Task: estimate the rev-vdW-DF2 result for hexagonal WSe2 (tungsten diselenide) (space group #194) (using the WS2 cell parameters) (remark: without LO-TO splitting).
Answer: highest phonon wavenumber at q = 0 (without LO–TO splitting) 319 cm⁻¹
As measured, unstrained WSe2 (P63/mmc) has a highest zone-centre phonon of 310 cm⁻¹ (resonant Raman scattering).